DFT results

Ta3Al5 (space group Pmmm) by PBEsol => cell volume per atom 16.0 Å^3/atom
Ba4Ti3O10 (space group Cmce), at 6 GPa by r2SCAN => cell volume per atom 13.3 Å^3/atom
ordered Ga0.8In0.2N (space group R-3m), +1% biaxial strain in the (0001) plane by GFN1-xTB (tight binding) => cell volume per atom 11.8 Å^3/atom
ordered HgS0.5Se0.5 (space group P3m1), -3.6% biaxial strain in the (0001) plane by PBEsol+D3(BJ) => cell volume per atom 25.9 Å^3/atom
ordered Sn0.3Si0.7 (space group I-4m2) by r2SCAN => cell volume per atom 24.0 Å^3/atom
Y2Si3As4O3 (space group P-421m) by SevenNet-0 (machine-learned potential) => cell volume per atom 20.6 Å^3/atom
Si2CGe (space group Cm), +2.4% uniaxial strain along [100] by GFN1-xTB (tight binding) => cell volume per atom 16.6 Å^3/atom
Zn4S3Se (space group P3m1) by PBEsol => cell volume per atom 20.0 Å^3/atom
SrMgHfZrO6 (space group Pmm2) by PBEsol => cell volume per atom 14.0 Å^3/atom
ReNi4 (space group I4/m) by SevenNet-0 (machine-learned potential) => cell volume per atom 11.6 Å^3/atom
KLaSn2O6 (space group P4/mmm), +1.6% biaxial strain in the (001) plane by MACE-MPA-0 (machine-learned potential) => cell volume per atom 14.1 Å^3/atom
theta-Al2O3 (space group C2/m), +1.5% uniaxial strain along [010] by rigid-ion Morse (force field) => cell volume per atom 9.0 Å^3/atom [experiment: unstrained Al2O3 (C2/m): volume = 9.37 Å³/atom (diffraction)]
SnO2 (space group P3221) by PET-OMAD-S (machine-learned potential) => cell volume per atom 16.5 Å^3/atom [experiment: SnO2 (P42/mnm): volume = 11.92 Å³/atom (diffraction)]
GeSc2SeTe3 (space group Imm2) by LDA => cell volume per atom 25.7 Å^3/atom
SnGeSi4 (space group Cm), +1.6% uniaxial strain along [100] by MACE-MPA-0 (machine-learned potential) => cell volume per atom 24.9 Å^3/atom
Mn5NiSnGe (space group Amm2) by PBE => cell volume per atom 12.9 Å^3/atom